rhombohedral Bi2Te3 (R-3m): calculated and measured properties

Electron mass: calculated: r2SCAN+D3(BJ) 0.123 m_e; LDA (VWN) 0.09 m_e; DFT (LDA) 0.09 m_e; DFT-r2SCAN 0.123 m_e; HSE06 + spin-orbit coupling 0.16 m_e; r2SCAN+rVV10 0.121 m_e; r2SCAN+D4 0.125 m_e; HISS 0.124 m_e; HSE06+D3 0.117 m_e; DFT-PBEsol 0.094 m_e; HSE06 with spin-orbit coupling where it matters, over all directions 0.16 m_e; HLE17 0.145 m_e | experiment: 0.58 m_e (tetradymite, density-of-states)
Direct gap: calculated: HSE06, corrected for spin-orbit coupling 0.09 eV; PBE0 1.71 eV; PBEsol-1/2, on the r2SCAN+rVV10 structure 1.24 eV; DFT-PBE 0.58 eV; DFT-HSE06 0.86 eV; QSGW with the vertex, on the r2SCAN+rVV10 structure 0.90 eV; r2SCAN+D4 0.76 eV; GW (G0W0@r2SCAN) 0.88 eV; TASK 1.12 eV; evGW0, on the r2SCAN+rVV10 structure 0.90 eV; DFT-PBEsol 0.26 eV; G0W0@PBE, on the r2SCAN+rVV10 structure 0.79 eV; HISS 0.94 eV; DFT (LDA) 0.34 eV | experiment: 0.18 eV (smallest direct gap)
Highest zone-center phonon (calculated without LO-TO splitting): calculated: vdW-DF3-opt2 138 cm⁻¹; MS2 142 cm⁻¹; vdW-DF-C09 147.7 cm⁻¹; DFT-PBEsol 139 cm⁻¹; optB88-vdW 136 cm⁻¹; DFT-r2SCAN 144 cm⁻¹; GFN1-xTB (tight binding) 175.7 cm⁻¹; PBE0 150 cm⁻¹; DFT-HSE06 148 cm⁻¹; BEEF-vdW 135 cm⁻¹; DFT-PBE 137 cm⁻¹; DFT (LDA) 140.9 cm⁻¹; LAK 136 cm⁻¹; optB86b-vdW 138 cm⁻¹ | experiment: 132.1 cm⁻¹ (Raman); 133 cm⁻¹ (rhombohedral, 300 K, Raman)